First-principles data

Formula  Space group  Case  Theory  Result  lab value
hexagonal Cu-Sn compound Cu3Sn  P63/mmc  -  DFT-PBEsol  density of states within about 0.2 eV of the Fermi level 0.257 states/eV per atom  -
half-Heusler titanium nickel tin  -  at 2.5 GPa  WC  hole mass (harmonic mean over directions) 0.918 m_e  -
C  Fd-3m  at 16 GPa  GW (G0W0 from PBE)  theoretical smallest direct gap 7.486 eV  C (diamond, Fd-3m) at ambient pressure: smallest direct gap = 7.3 eV
cubic Ta-W-Ti compound TaWTi2  F-43m  -  DFT-PBEsol  volume 16.4 Å³/atom  -
W  P6/mmm  -  DFT (r2SCAN)  theoretical band gap 0.00 eV  W (Im-3m): band gap = 0 eV (a metal, no gap)
tetragonal Ca-Cu compound CaCu2  I4/mmm  -  DFT-PBEsol  formation energy 0.04 eV/atom  -
zinc-blende cadmium telluride  -  +0.5% biaxial strain parallel to (001)  GLLB-SC  mean electron effective mass 0.08 m_e  unstrained CdTe (F-43m): electron mass = 0.11 m_e (298 K)
tetragonal Ti-Ru-Al compound Ti2RuAl  P4/mmm  keeping the Ti2RuCu lattice  DFT (r2SCAN)  resistivity from phonons at 300 K (in the basal plane) 34.92 μΩ cm; resistivity from phonons at 300 K (along c) 64.88 μΩ cm; electron-phonon coupling constant λ 0.534; electrons' mean free path at 300 K 3.187 nm  -
rock-salt rubidium bromide  Fm-3m  at 1.5 GPa  DFT-PBEsol  shear modulus (Hill average) 7.91 GPa; Young's modulus (Hill average) 21.12 GPa; elastic constant C11 52.53 GPa; elastic constant C12 5.72 GPa; elastic constant C44 3.02 GPa  RbBr (Fm-3m) at ambient pressure: shear modulus = 6.5 GPa (polycrystal, 298 K), C44 = 3.8 GPa (295 K); RbBr (NaCl structure, Fm-3m) at ambient pressure: Young's modulus = 16.71 GPa (polycrystal, 298 K, Voigt-Reuss-Hill average of single-crystal constants, from single-crystal elastic constants); RbBr (NaCl type, Fm-3m) at ambient pressure: C11 = 31.63 GPa (single crystal, 298 K), C12 = 4.672 GPa (single crystal, 298 K, adiabatic)
rhombohedral aluminum carbide  -  uniaxially strained by +2.4% along [0001]  DFT (LDA)  volume 11.5 Å³/atom  unstrained Al4C3 (R-3m): volume = 11.42 Å³/atom (diffraction)
δ′-Al3Li  -  -  DFT-PBEsol  bulk modulus 68 GPa  -
cubic palladium (Pd)  Fm-3m  -  DFT-PBE  elastic constant C44 64.67 GPa; Poisson's ratio (Hill average) 0.381; longitudinal speed of sound in a polycrystal 4.456 km/s; transverse speed of sound in a polycrystal 1.955 km/s; elastic Debye temperature 264.3 K  C44 = 71.73 GPa (cubic, single crystal, 300 K), Poisson's ratio = 0.39 (fcc, 298 K, annealed), longitudinal speed of sound = 4540 m/s (fcc, 293 K), transverse speed of sound = 1900 m/s (fcc), Debye temperature = 275 K (fcc, calorimetric, approximate)